RbGdSiS4 [Pnma, orthorhombic] / r²SCAN+rVV10 / maximum spin moment within an atomic sphere 6.98 μ_B / altermagnetic stabilisation energy, min E_other − min EAM -0.5 meV per magnetic atom
inverse Heusler Fe2RhSi / DFT (r2SCAN) / imaginary part of the dielectric constant due to interband transitions at 0.5 eV 20 / imaginary part of the dielectric constant due to interband transitions at 0.75 eV 11 / imaginary part of the dielectric constant due to interband transitions at 1 eV 13 / imaginary part of the dielectric constant due to interband transitions at 1.25 eV 19 / imaginary part of the dielectric constant due to interband transitions at 1.5 eV 30 / imaginary part of the dielectric constant due to interband transitions at 2 eV 28
BaPdMoO6 [P312, trigonal] / hybrid DFT (HSE06) / calculated E_gap 2.9 eV
P2Se [Pm, monoclinic] / DFT (r2SCAN) / r²SCAN bandgap excluding SOC 0.90 eV
RbF4 [P1, triclinic] / DFT (r2SCAN) / r²SCAN bandgap excluding SOC 2.69 eV
Sc6BiAs2P3 [C2/m, monoclinic] / hybrid DFT (HSE06) / calculated E_gap 0.0 eV
Ag3AuTe2 [P-1, triclinic] / r²SCAN+rVV10 / compression modulus 34 GPa [experimental value: Ag3AuTe2 (cubic petzite, I4132): bulk modulus = 52 GPa (powder, high-pressure XRD)]
Sr4Pt2Zn3 [C2/m, monoclinic] / DFT (r2SCAN) / plasma frequency ωp 3.04 eV / r.m.s. Fermi speed 4.22 ×10⁵ m/s / ρ0 × λ 24.6 ×10⁻¹⁶ Ω m² / lowest plasma frequency ωp 2.32 eV / max. plasma freq. 3.38 eV / ρλ product along the best axis 20.8 ×10⁻¹⁶ Ω m²